DFT results

CsSnBi in P-4m2
functional: r2SCAN
heat of formation: -0.37 eV/atom

Ba3IrBi in Cmcm
functional: r²SCAN+rVV10
K0: 27 GPa

orthorhombic Rb2BaSnTe4 in P2_12_12_1, #19
functional: HSE06
theoretical direct gap Eg^dir: 1.98 eV

TaNb2Sn in P42/mmc, spin-orbit: if heavy
functional: Eliashberg theory (on r²SCAN's linear response, with PBEsol's spin-orbit correction)
ξ0 (clean limit): 9 nm
r2SCAN pairing gap variation over the Fermi surface, with spin-orbit correction if any: 37 %
λ⟨ω²⟩ (r2SCAN, with any SOC correction): 328 meV²

delafossite AgScO2
functional: r²SCANh
theoretical direct gap Eg^dir: 4.01 eV
mass density: 5.58 g/cm3
decomposition energy ΔEd (compound minus competing phases): -32 meV/atom

Mn2PtO6 in P21212
functional: r²SCAN+U
K0: 233 GPa

ZrTiN2 in R-3m, (10-14) surface
functional: r2SCAN
surface energy σ: 1.50 J/m²

orthorhombic ScHf3Zr2CuTe2 in Pnma, #62
functional: r²SCAN+rVV10
K0: 114 GPa

rhombohedral ZnHfN2 (01-12) in R-3m, #166
functional: r2SCAN
ionization energy: 4.85 eV

orthorhombic CsCuS2 in Cmcm, #63
functional: r2SCAN
decomposition energy ΔEd (compound minus competing phases): 51 meV/atom

SO2 in Imm2
functional: HSE06+D3
net magnetic moment μ: 0.00 Bohr magnetons per atom

hexagonal WTe2 in P6_3/mmc, #194
functional: HSE06+D3
high-frequency dielectric constant ε∞: 15.36
lowest optical phonon frequency at Γ: 35 1/cm
ω_max(Γ) with LO–TO splitting: 264 1/cm

monoclinic Be3GePN5 in P2_1, #4
functional: r2SCAN
modulus of rigidity: 177 GPa
modulus of elasticity in tension: 418 GPa

β-Mg3As2 in P-3m1, (10-11) surface
functional: r²SCAN+rVV10
surface energy σ: 0.68 J/m²

CdGaAsS in Pmm2
functional: HSE06
mean atomic volume: 24.1 Å³/atom

orthorhombic RbLaIn4I8 in Pnnm, #58
functional: a fit to the RPA's screening (on r²SCAN's bands)
screening parameter μ: 1.09 Å⁻¹

monoclinic Ca2Hf2TiSn3O14 in Cc, #9
functional: r2SCAN
mean atomic volume: 12.3 Å³/atom

tetragonal Ba3Mg2Cd4As6 in I4/mmm, #139
functional: HSE06+D3
theoretical direct gap Eg^dir: 0.75 eV
theoretical band gap including spin-orbit coupling: 0.69 eV
mass density: 6.12 g/cm3
decomposition energy ΔEd (compound minus competing phases): 40 meV/atom

orthorhombic GaO(OH) in Pmn2_1, #31
functional: HSE06
theoretical E_gap: 3.60 eV
measured: GaO(OH) (Pnma): band gap = 5.27 eV (film)

tetragonal Na2SnBi in P4/mmm, #123
functional: r²SCAN+rVV10
mean atomic volume: 26.6 Å³/atom

Ca5SnGeTe3 in Amm2
functional: r2SCAN
ħω_p (minimum over directions): 0.96 eV
largest principal value of the plasma frequency tensor: 1.80 eV
plasma frequency for light polarized along a: 1.49 eV
ħω_p,b: 1.80 eV
intraband plasma frequency for c-axis polarisation: 0.96 eV
√⟨v_F²⟩: 4.06 10⁵ m/s

tetragonal Na3NdBi in P4/nmm, #129
functional: r2SCAN
remark: 4f moments left out
net magnetic moment μ: 0.00 Bohr magnetons per atom

beta-cristobalite-type GeO2 (100) in I-42d, #122
functional: r2SCAN
remark: perhaps lowered by a distortion
surface energy σ: 0.80 J/m²

stannite-type Ag2ZnGeS4
functional: r²SCAN, without spin-orbit coupling, over all directions
me*: 0.20 m_e